Simulation summary

According to BLYP, hexagonal close-packed La (under uniaxial strain of -1.2% in the [112̄0] direction) has an atomic volume of 40.3 Å^3/atom. In the lab, unstrained La (Fm-3m) shows a volume of 37.30 Å³/atom (diffraction).

At the DFT-PBEsol level, alpha-Pt₂Si (at 10 GPa) shows a density of electronic states g(E) within roughly 0.2 eV on either side of the Fermi level of 0.253 states/eV per atom, an average electron speed at the Fermi level of 10.25 10⁵ m/s, a direction-averaged Drude plasma frequency of 7.235 eV, an intraband plasma frequency ωp (E ∥ ab) of 6.058 eV, a c-axis Drude plasma frequency of 9.146 eV and a ⟨ρλ⟩ (orientational average) of 10.77 10⁻¹⁶ Ω m².

At the PBE+D3(BJ) level, Sn3SiO8 (space group Cmmm) (+2% biaxial strain in the (100) plane) shows a direction-averaged hole mass mh (harmonic mean) of 1.804 m₀, a strain energy per atom of 13.04 meV atom⁻¹ and a mean in-plane stress σ∥ (positive = tensile) of 8.707 GPa.

According to MACE-MPA-0 (machine-learned potential), HfZr₂SnS₈ (space group I4̄, tetragonal) (remark: without LO-TO splitting) has a maximum zone-center phonon frequency (no LO-TO splitting) of 342 cm-1.

According to EAM (force field), L12 TiNi₃ has a polycrystalline shear modulus in the Voigt-Reuss-Hill approximation of 60.05 GPa, a Young's modulus (Voigt–Reuss–Hill average) of 157.8 GPa, an elastic stiffness constant C11 of 183.9 GPa, an elastic stiffness constant C12 of 119.5 GPa, an elastic stiffness constant C44 of 91.01 GPa and a νH of 0.314.

According to DFT-PBEsol, Mn₂AgAl (space group P4/mmm, tetragonal) (ferromagnetic order) has an atomic volume of 14.0 Å^3/atom.

At the DFT (LDA) level, GeSc₂SeTe₃ (space group Imm2, orthorhombic) (under uniaxial strain of -3% in the [010] direction) shows a longest Ge–neighbour distance in the first coordination sphere of 3.157 Å and an average lateral strain of 0.388 %.

According to MACE-MPA-0 (machine-learned potential), Co₂Pd₃Si₁₀ (space group I4/mmm, tetragonal) ((001) biaxial strain, ε∥ = +1.6%, ε⊥ = 0) has a strain energy per atom of 6.615 meV atom⁻¹ and a mean in-plane stress σ∥ (positive = tensile) of 4.251 GPa.

At the rigid-ion Morse (force field) level, MgZnO₂ (space group Cmmm, orthorhombic) (under biaxial strain of +0.8% in the (001) plane) shows an atomic volume of 12.5 Å^3/atom.

At the MACE-MPA-0 (machine-learned potential) level, ScCdInO₄ (space group Imma, orthorhombic) (under uniaxial strain of +3% in the [100] direction) shows a strain energy per atom of 5.397 meV atom⁻¹ and a σ (uniaxial, tension positive) of 4.120 GPa.

At the PET-OMat-S (machine-learned potential) level, Cr₂CN (space group P6̄m2, hexagonal) (under biaxial strain of +1.2% in the (101̄0) plane) shows an atomic volume of 8.3 Å^3/atom.

At the DFT-PBE level, BaCaAl7Ga (space group P2) (-1% biaxial strain in the (010) plane) shows a theoretical band-gap energy of 0.00 eV.

According to DFT-PBE, TaVO₅ (space group P2/m, monoclinic) has a theoretical minimum direct energy gap of 1.027 eV.

At the PET-OMAD-S (machine-learned potential) level, BaAu₂Se₂ (space group I4/mmm, tetragonal) shows an atomic volume of 23.4 Å^3/atom.

According to DFT-PBE, FeNi5 (space group P-3m1) (at 2 GPa) has a net spin moment of 0.94 μB/atom.

According to DFT-PBE, CsCl-type LiHg has an elastic stiffness constant C44 of 24.73 GPa, a νH of 0.276, a polycrystalline longitudinal sound velocity of 2.425 km/s, an aggregate shear-wave velocity VS of 1.349 km/s and a Debye temperature from elastic constants of 168.9 K.